MS2 run on cubic copper nitride finished: lattice parameter along the a axis = 3.775 Å [experiment: a = 3.817 Å (anti-ReO3)]
vdW-DF2 run on cubic praseodymium dihydride finished: average volume per atom = 15 Å³ per atom [experiment: volume = 13.80 Å³/atom (diffraction)]